Simulation summary

[rev-vdW-DF2] monoclinic PbGe₃STe₃ in Pm (remark: doubtful): length of lattice vector c = 11.85 Å
[GGA-PBEsol] rutile titanium dioxide in P4₂/mnm: atomic volume = 10.4 Å3/atom; vs experiment: volume = 10.39 Å³/atom (300 K, diffraction)
[GGA-PBEsol] monoclinic ordered TaAs₁.₅P₀.₅(010) surface in Cm, 5.0 Å thin film: surface energy per unit area = 1.94 J/m^2
[PBE0] ilmenite-type MgGeO3 in R-3: computed band gap = 6.57 eV; vs experiment: MgGeO3 (Pbca): optical gap = 5.68 eV (polycrystal, 295 K, diffuse reflectance)
[GGA-PBEsol] beta-Ga2O3 in C2/m, (100) surface, 6.0 Å film: surface energy per unit area = 0.56 J/m^2
[GGA-PBEsol] trigonal CoNiCu in P3m1: a-axis lattice constant = 2.462 Å, length of lattice vector c = 6.100 Å, mass density = 9.393 g/cm3, mean NN distance = 2.434 Å, smallest interatomic separation = 2.419 Å
[PBE+D3(BJ)] Sb4S5Se in P1, Ti substituting for Sb (site 2 of 4), 1 in 12: a-axis lattice constant = 3.882 Å, b-axis lattice constant = 6.766 Å, length of lattice vector c = 9.317 Å, average nearest-neighbor distance at the 6-coordinate dopant site = 2.524 Å, change in average atomic volume = -1.195 %
[GGA-PBEsol] trigonal CaMg₂Sb₂(0001) surface in P3̄m1, 14.9 Å thin film: surface energy per unit area = 0.59 J/m^2
[RPBE] α-quartz silica(0001) surface in P3₂21, 9.1 Å thin film: IP = 8.25 eV; vs experiment: SiO2 (amorphous): ionisation energy = 9.4 eV
[GGA-PBEsol] SrPd2BiP in I4mm, (110) surface, 8.9 Å film (remark: doubtful: the cells may differ in a second way, such as a distortion that only some of them made, so their differences needn't come from the stated change): surface energy per unit area = 0.68 J/m^2
[GGA-PBEsol] rhombohedral Nb₂CO in R3̄m, neutral v_Nb, 28-atom supercell, elemental reference states: energy of formation = 0.69 eV
[GGA-PBEsol] L12 TiPt₃(111) surface in Pm3̄m, 9.0 Å thin film: surface energy per unit area = 2.01 J/m^2
[LDA] monoclinic ordered Sc₀.₂₅Al₀.₇₅N(010) surface in Cm, 8.1 Å thin film: IP = 5.16 eV
[LDA] monoclinic AlIn₂GaN₄ in Pm: ΔE_mix vs. Pm In₃GaN₄ and Pm Al₃GaN₄ = 73.11 meV per atom
[MACE-MPA-0 (machine-learned potential)] Ti3Co3GeSi2 in P-6: elastic stiffness constant C44 = 117.1 GPa
[HSEsol] orthorhombic ordered W₀.₅Mo₀.₅Se₂ in Pmmn, 2D sheet, 2-layer slab: computed lowest direct band-gap energy E_dir = 1.857 eV; vs experiment: bulk W0.5Mo0.5Se2 (alloy, P63/mmc): smallest direct gap = 1.6 eV (80 K, reflectance)
[GGA-PBEsol] orthorhombic Zn₃SSe₂ in Cmc2₁: atomic volume = 21.3 Å3/atom
[r²SCAN] Zr4CN3 in C2/m, (010) surface, 4.8 Å film (remark: doubtful: it includes the strain energy of another functional's geometry): surface energy per unit area = 2.82 J/m^2
[optB88-vdW] monoclinic HfTeS₂ in P2₁/m, 2D sheet, 2-layer slab: DOS within ~0.2 eV of E_F = 0.124 states/eV per atom
[GGA-PBEsol] rhombohedral Mn₂Co₄GaSi in R3̄m, neutral Mn_Si, 32-atom supercell, elemental reference states: energy of formation = 2.15 eV
[rVV10] monoclinic NbSnS₃Se in Cm, 2D sheet, 2-layer slab: IP = 5.76 eV
[rev-vdW-DF2] trigonal WMo₃Se₅Te₃ in P3m1, neutral Hᵢ, 36-atom simulation cell (remark: doubtful): net spin magnetization integrated over the cell = 0.247 μB, maximum site-projected spin moment = 0.057 μB
[r²SCAN] monoclinic Hf₂V₂CN₃ in C2/m (remark: doubtful: it includes the strain energy of another functional's geometry): ΔE_f = -1.30 eV/atom
[GGA-PBE] IrCo4 in C2/m, (001) surface, 10.7 Å film: computed band gap = 0.00 eV
[GGA-PBE] cubic Si₇C in P4̄3m, neutral v_C, Si-rich limit, 32-atom supercell: energy of formation = 3.23 eV
[SevenNet-0+D3(BJ) (machine-learned potential)] rhombohedral strontium titanate in R3m: atomic volume = 12.0 Å3/atom; vs experiment: SrTiO3 (Pm-3m): volume = 11.91 Å³/atom (diffraction)
[WC] hcp hafnium(0001) surface in P6₃/mmc, 7.6 Å thin film (remark: doubtful: it includes the strain energy of another functional's geometry): surface energy per unit area = 1.92 J/m^2
[GGA-PBEsol] tetragonal CGeSi₁₄ in P4̄m2, neutral Oᵢ, 32-atom simulation cell: largest atomic shift in the host crystal = 0.454 Å
[HSE03] rhombohedral Ba₂BiTaO₆: computed largest energy gap near the Fermi level = 3.400 eV, computed HOMO-LUMO gap = 3.400 eV; vs experiment: Ba2BiTaO6 (R-3): band gap = 3.2 eV (film, 40 nm, optical absorption)
[PET-MAD-S 1.6 (machine-learned potential)] hexagonal ordered W₀.₂₅Mo₀.₇₅N in P6̄m2, neutral v_N (next to 6 Mo), 32-atom supercell, elemental reference states: energy of formation = 1.47 eV
[PBE+D3(BJ)] rhombohedral antimony trisulfide in R3̄m, 2D sheet, 1 monolayer: mean NN distance = 2.702 Å, thickness between the outermost atoms = 6.511 Å, a-axis lattice constant = 3.864 Å
[GGA-PBE] FeB-type titanium monoboride(001) surface, 9.1 Å thin film: work function φ = 3.68 eV